Simulation summary

Formula & Space group & Case & Functional & Remark & Result & experiment \\
\hline
(010)-oriented Sr$_3$Mg$_2$Al$_4$ surface & C2/m & 9.6 Å film & PBEsol & - & surface energy per unit area 0.74 J/m² & - \\
BSiPN$_4$ & R3 & - & PBEsol & - & calculated largest gap near E$_F$ 4.119 eV; calculated occupied-unoccupied gap 4.119 eV & - \\
CsLa$_2$CuSe$_4$ & Cmcm & neutral vacancy on the Cs sublattice, 32-atom cell, from the pure elements & r2SCAN & - & defect formation enthalpy ΔH$_f$ 3.46 eV & - \\
RbAuS$_2$O$_8$ & P$\bar{1}$ & - & LDA & doubtful & calculated largest gap near E$_F$ 2.591 eV & - \\
Mg$_{12}$In$_3$Bi & P4/mmm & - & BEEF-vdW & doubtful & average DOS within approximately ±0.4 eV of the Fermi level 0.386 states/eV per atom & - \\
Co$_2$Cu$_5$ & Immm & - & PET-OMat-S (machine-learned potential) & - & K$_0$ 156 GPa & - \\
Sr$_2$SnI$_6$ & R$\bar{3}$m & neutral H in an interstitial position, 36-atom cell & r²SCAN+D3(BJ) & - & net magnetic moment of the simulation cell (spin only) 1 Bohr magnetons & - \\
Ti3InS6 & R-3 & (11-20) surface, 5.8 Å film & HSE06 & doubtful & conduction band minimum below the vacuum level 4.38 eV & - \\
LaHfGe$_3$ & P6$_3$/mmc & - & r²SCAN+SOC & doubtful: it includes the strain energy of another functional's geometry & formation energy per atom -0.76 eV per atom & - \\
IrRh$_2$In$_3$ & - & thin (010)-oriented layer, about 13 Å thick ({110} on the underlying cubic axes), with Tl for the outermost In & HISS+SOC & - & calculated bandgap energy 0.00 eV & - \\
Na$_3$Ca$_3$AlSb$_4$ & P6$_3$mc & neutral vacancy on the Na sublattice, 44-atom cell, from the pure elements & MACE-MPA-0 (machine-learned potential) & - & defect formation enthalpy ΔH$_f$ 1.02 eV & - \\
MnAuAg & I4mm & (100) surface, 5.0 Å film & r2SCAN & - & average DOS within approximately ±0.2 eV of the Fermi level 0.494 states/eV per atom; spin polarisation in the vicinity of the Fermi level -29.65 %; highest spin moment of any atom 4.348 Bohr magnetons & - \\
triclinic niobium trisulfide & - & Ta substitutional on Nb (site 1 of 2), 1 in 8 & r²SCAN+D3(BJ) & - & a-axis lattice constant 4.979 Å; cell parameter along the b axis 6.744 Å; cell length c 9.146 Å; ⟨d$_{NN}$⟩ (dopant site, 8-fold coordination) 2.543 Å; volumetric strain based on volume per atom -0.012 % & - \\
NbPt2 & Immm & (110) surface, 6.8 Å film & HISS & - & average DOS within approximately ±0.2 eV of the Fermi level 0.415 states/eV per atom & - \\
(100)-oriented Ba$_3$Ge$_4$ surface & Immm & 8.5 Å film & r2SCAN & - & average DOS within approximately ±0.2 eV of the Fermi level 0.297 states/eV per atom & - \\
RbMnAs & P4/nmm & - & r2SCAN & doubtful: this method may have relaxed the cell to another structure than the given one & average DOS within approximately ±0.4 eV of the Fermi level 0.324 states/eV per atom; highest spin moment of any atom 3.781 Bohr magnetons & ordered moment = 4.05 μB (powder, for Mn, 10.6 K, neutron diffraction) \\